Simulation summary

PBEsol run on BeZn₂SeTeS (space group Cm) finished: static dielectric constant ε0 = 10.0
PBEsol run on Na₂SrI₄ (space group C2/m) finished: static dielectric constant ε0 = 6.6
PBEsol run on SrCu₂SiS₄ (space group I4̄2m), +3.6% biaxial strain parallel to (001) (remark: doubtful) finished: static dielectric constant ε0 = 12.0
r2SCAN+D3(BJ) run on KGeO₆I (space group P312), under uniaxial strain of +2.4% in the [11̄00] direction, other dimensions fixed finished: static dielectric constant ε0 = 7.0
r2SCAN run on ordered Mg₀.₂₅Zn₀.₇₅S₀.₅Se₀.₅ (space group R3m), +0.5% strain applied along the [0001] axis finished: static dielectric constant ε0 = 8.5
r2SCAN run on SrHfO₃ (space group R3̄) finished: static dielectric constant ε0 = 12.5; vs measured: SrHfO3 (orthorhombic perovskite, Pnma): static permittivity 26.2 (300 K, parallel-plate capacitance)
PBEsol run on CsGaAsH (space group P3m1) (remark: doubtful) finished: static dielectric constant ε0 = 13.1
PBEsol run on Rb2MgC2O6 (space group R-3m) finished: static dielectric constant ε0 = 6.7
r2SCAN run on AgK₂Rb₂F₅ (space group C2/m) finished: static dielectric constant ε0 = 7.3
r2SCAN run on Na3Ag2AuF6 (space group C2/m), +1.6% biaxial strain in the (001) plane, other dimensions held finished: static dielectric constant ε0 = 5.4
r2SCAN+D3(BJ)-ATM run on ordered K₀.₅Li₀.₅TlO (space group Cm) finished: static dielectric constant ε0 = 9.9
PBEsol run on delafossite CuGaO₂, +1.6% strain applied along the [0001] axis finished: static dielectric constant ε0 = 10.7